First-principles data

compound & space group & system & lab value & functional & bulk modulus B [GPa] \\
\hline
MoTi3Se6 & R-3 & - & - & SevenNet-l3i5 (machine-learned potential) & 66 \\
CrLiK2H6 & P-3m1 & - & - & PBEsol & 17 \\
Sr2YInTe4 & P2/m & - & - & PET-OMat-S (machine-learned potential) & 32 \\
Zn2Ag2F7 & C2/m & - & - & PBEsol & 23 \\
SrCaSSe & R3m & - & - & PBEsol & 53 \\
LaCdPS & R-3m & on the lattice of LaZnPS & - & r2SCAN & 85 \\
GaPtHfLi & F-43m & - & - & PBEsol & 150 \\
Mn5Zr4Y & P4/mmm & - & - & PET-OMat-S (machine-learned potential) & 119 \\
NaLi2Ba3SbBi2 & Imm2 & - & - & SevenNet-l3i5 (machine-learned potential) & 27 \\
ZnPt2Si2 & C2/m & - & - & vdW-DF2 & 100 \\
AlIrTcTa & P4_2/mmc & - & - & PET-OMAD-S (machine-learned potential) & 248 \\
Mo8Ni2Ta & C2/m & - & - & PBEsol & 255 \\
Zn3As2 & P-3m1 & - & - & MACE-MPA-0 (machine-learned potential) & 66 \\
Cu2Co2Ti3 & I4/mmm & - & - & MACE-MPA-0 (machine-learned potential) & 154 \\
CdAg7 & Fm-3m & - & - & r2SCAN & 100 \\
BaTiS3 & P4mm & - & BaTiS3 (P63/mmc): bulk modulus 55.4 GPa (powder, synchrotron XRD in a diamond anvil cell) & PBEsol & 70 \\